Computed values

When InNaO2 (R-3m, No. 166) (ε_[11-20] = +2%, uniaxial) is calculated with MACE-MPA-0 (machine-learned potential), the volume is 13.1 Å³/atom. When GaInSb2 (P3m1, No. 156) is calculated with DFT-PBEsol, the volume is 31.6 Å³/atom. When SnS2 (Ibam, No. 72) is calculated with r2SCAN+D3(BJ), the volume is 29.2 Å³/atom. When Sn2PbAu2Mg (R3m, No. 160) is calculated with DFT-PBEsol, the volume is 24.3 Å³/atom. When NiFe2Co (Pmm2, No. 25) is calculated with MACE-MPA-0 (machine-learned potential), the volume is 11.5 Å³/atom. When rutile RuO2 is calculated with DFT-PBEsol, the volume is 10.3 Å³/atom. In the lab, RuO2 (P42/mnm) shows a volume of 10.45 Å³/atom (diffraction). We ran PBE+D3(BJ) on InGaS2 (P-6m2) (at 0.5 GPa) and found that its volume is 23.5 Å³/atom. We ran DFT-PBEsol on Sn8Pb2Se5Te5 (Cm, No. 8) (-0.8% (001) biaxial strain) and found that its volume is 28.9 Å³/atom. When Ta9Co2S6 (P-62m) (+0.75% biaxial strain in the (0001) plane) is calculated with DFT-PBE, the volume is 18.2 Å³/atom. When Ni2Rb4O5 (P21/c, No. 14) is calculated with PBE+U, the volume is 19.6 Å³/atom. When RuBiO3 (R3c, No. 161) is calculated with DFT-PBEsol, the volume is 11.8 Å³/atom. We ran PET-OMat-S (machine-learned potential) on HfCe3O8 (P4/mmm, No. 123) (at 3 gigapascals) and found that its volume is 12.7 Å³/atom. We ran DFT-PBEsol on ZrHfO4 (Cmmm, No. 65) (-3% (001) biaxial strain) and found that its volume is 12.0 Å³/atom. We ran DFT-PBEsol on CdAg2 (I4/mmm, No. 139) (-0.75% (001) biaxial strain) and found that its volume is 17.6 Å³/atom. When SnTiBa2O6 (P4/mmm, No. 123) is calculated with DFT-PBE, the volume is 13.9 Å³/atom. When Al2Sc5As7 (C2/m, No. 12) is calculated with DFT-r2SCAN, the volume is 20.0 Å³/atom. When Ti2SiGe3 (C2, No. 5) is calculated with MACE-MPA-0 (machine-learned potential), the volume is 15.5 Å³/atom. We ran DFT-PBEsol on TaVCN (P31m) (+1.5% uniaxial strain along [11-20]) and found that its volume is 10.0 Å³/atom. We ran DFT-PBE on Cr2PSb (P-6m2) (remark: not the ground state) and found that its volume is 16.7 Å³/atom. When chalcopyrite InCuSe2 (+0.75% (001) biaxial strain) is calculated with DFT-PBEsol, the volume is 24.2 Å³/atom. Experiment gives unstrained InCuSe2 (I-42d) a volume of 24.24 Å³/atom (diffraction). We ran DFT-PBEsol on SiGe (P3m1, No. 156) and found that its volume is 21.4 Å³/atom. When rutile MgF2 (P42/mnm) (at 7.5 GPa) is calculated with MACE-MPA-0 (machine-learned potential), the volume is 10.6 Å³/atom. In the lab, MgF2 (P42/mnm) at ambient pressure shows a volume of 10.87 Å³/atom (diffraction). We ran PET-OMAD-S (machine-learned potential) on Na3PAs2Cl2 (Fmm2, No. 42) and found that its volume is 24.0 Å³/atom. When HgCdTe2 (R3m, No. 160) is calculated with PET-OMat-S (machine-learned potential), the volume is 36.7 Å³/atom. We ran DFT-PBEsol on GaScTe2H2 (Pmm2, No. 25) and found that its volume is 17.5 Å³/atom. We ran SevenNet-0 (machine-learned potential) on Nb2Ta2HfN5 (I4mm, No. 107) (+0.75% (001) biaxial strain) and found that its volume is 11.2 Å³/atom. When half-Heusler MgAuSn (F-43m) (+2.4% uniaxial strain along [110]) is calculated with PET-OMAD-S (machine-learned potential), the volume is 22.2 Å³/atom. Experiment gives unstrained MgAuSn (F-43m) a volume of 21.95 Å³/atom (diffraction). We ran DFT-PBEsol on WVZrC2 (R3m, No. 160) and found that its volume is 12.0 Å³/atom. When In2Ga2PAs3 (Pm) (-3.6% biaxial strain in the (001) plane) is calculated with PET-OMat-S (machine-learned potential), the volume is 24.6 Å³/atom. When VMg3N3 (Cmcm, No. 63) is calculated with PET-OMAD-S (machine-learned potential), the volume is 11.8 Å³/atom. We ran PET-OMAD-S (machine-learned potential) on PbSi2CGe2 (Cm, No. 8) and found that its volume is 19.3 Å³/atom. We ran PET-OMAD-S (machine-learned potential) on MoTa3S6 (R3, No. 146) and found that its volume is 17.0 Å³/atom.